We ran r²SCAN on Ga<sub>3</sub>NiSr (I4mm, #107) and found that its atomic volume is 19.1 Å3/atom.

We ran r²SCAN+rVV10 on Cs2SnS3 (C2/m) and found that its atomic volume is 35.7 Å3/atom.

We ran HSE on Ti<sub>3</sub>Al<sub>3</sub>La<sub>5</sub>O<sub>18</sub> (P-1, #2) and found that its atomic volume is 11.6 Å3/atom.

When CuBiS (P1, #1) is calculated with r²SCAN, the atomic volume is 23.9 Å3/atom.

When otavite (CdCO3) (R-3c) is calculated with HSE, the atomic volume is 11.6 Å3/atom. In experiments on it, the volume is 11.39 Å³/atom (diffraction).

When AlCu<sub>3</sub>CaSi (P2/m, #10) is calculated with r²SCAN, the atomic volume is 15.3 Å3/atom.

When Ga<sub>3</sub>Ir<sub>2</sub> (Immm, #71) (no spin) is calculated with r²SCAN, the atomic volume is 14.2 Å3/atom.

We ran GGA-PBEsol on HfNb3O6 (R-3) and found that its atomic volume is 13.7 Å3/atom.

When Bi<sub>2</sub>HgTa<sub>5</sub> (P4/mmm, #123) is calculated with r²SCAN, the atomic volume is 23.0 Å3/atom.

When TaS2Cl2 (C2/m) is calculated with r²SCAN+D4, the atomic volume is 21.9 Å3/atom.

When Cd<sub>8</sub>Mg<sub>27</sub>PoTe<sub>36</sub> (Pm, #6) is calculated with HSEsol, the atomic volume is 33.5 Å3/atom.

When ordered In<sub>2</sub>Se<sub>1.5</sub>S<sub>1.5</sub> (I4<sub>1</sub>md, #109) is calculated with r²SCAN, the atomic volume is 26.4 Å3/atom.

When PtCu<sub>6</sub>O<sub>8</sub> (C2/m, #12) is calculated with r²SCAN, the atomic volume is 11.9 Å3/atom.

When In16SnSe7S16 (Cmm2) is calculated with HSEsol, the atomic volume is 29.9 Å3/atom.

We ran r²SCAN+rVV10 on Sn<sub>7</sub>PbTe<sub>8</sub> (Pmmm, #47) and found that its atomic volume is 32.0 Å3/atom.

When WO<sub>3</sub> (P-42<sub>1</sub>m, #113) is calculated with r²SCAN, the atomic volume is 14.1 Å3/atom. Experiment gives WO3 (P21/c) a volume of 13.22 Å³/atom (diffraction).

When SnMn<sub>3</sub>Ca<sub>3</sub>O<sub>8</sub> (R-3m, #166) is calculated with HSE, the atomic volume is 13.0 Å3/atom.

We ran rev-vdW-DF2 on Sb2AsI9Br6Cl18 (P-1) and found that its atomic volume is 32.5 Å3/atom.

We ran r²SCAN+D4 on Bi2Te3 (Pnma) and found that its atomic volume is 35.6 Å3/atom. In the lab, Bi2Te3 (R-3m) shows a volume of 33.87 Å³/atom (diffraction).

When GaFeMn<sub>4</sub>BaAs<sub>2</sub> (P4/mmm, #123) is calculated with r²SCAN, the atomic volume is 18.8 Å3/atom.

We ran r²SCAN on Th<sub>2</sub>Sc<sub>3</sub>CsS<sub>6</sub> (P-3m1, #164) and found that its atomic volume is 22.5 Å3/atom.

When In<sub>3</sub>Ta<sub>9</sub>N<sub>4</sub> (P6<sub>3</sub>/mcm, #193) is calculated with r²SCAN, the atomic volume is 15.3 Å3/atom.

When Zn<sub>2</sub>Ni<sub>20</sub>MoB<sub>6</sub> (Fm-3m, #225) is calculated with r²SCAN, the atomic volume is 9.8 Å3/atom.

We ran r²SCAN on ilmenite-type BiNaO<sub>3</sub> and found that its atomic volume is 14.3 Å3/atom. In the lab, it shows a volume of 14.30 Å³/atom (diffraction).

When RbMnZnAs2 (Pnma) is calculated with r²SCAN, the atomic volume is 23.4 Å3/atom.

When Ga<sub>2</sub>S<sub>3</sub> (P-4m2, #115) is calculated with HSEsol, the atomic volume is 29.3 Å3/atom. As measured, Ga2S3 (Cc) has a volume of 21.34 Å³/atom (294 K, diffraction).

We ran r²SCAN on Sc7O3N4 (R-3m) and found that its atomic volume is 11.2 Å3/atom.

When Co<sub>2</sub>CaTe<sub>3</sub>O<sub>8</sub>Cl<sub>2</sub> (P2<sub>1</sub>/c, #14) is calculated with r²SCAN+U+rVV10, the atomic volume is 16.5 Å3/atom.

When V<sub>16</sub>Zn<sub>6</sub>GdNaO<sub>48</sub> (P1, #1) is calculated with r²SCANh, the atomic volume is 12.3 Å3/atom.

When SnMg<sub>2</sub>O<sub>4</sub> (P4<sub>1</sub>22, #91) is calculated with r²SCAN, the atomic volume is 11.5 Å3/atom.

We ran r²SCAN+rVV10 on MgGe<sub>2</sub>TeSe<sub>2</sub> (P-3m1, #164) and found that its atomic volume is 23.1 Å3/atom.

When Al<sub>3</sub>MnAs<sub>4</sub> (P-43m, #215) is calculated with r²SCAN, the atomic volume is 23.1 Å3/atom.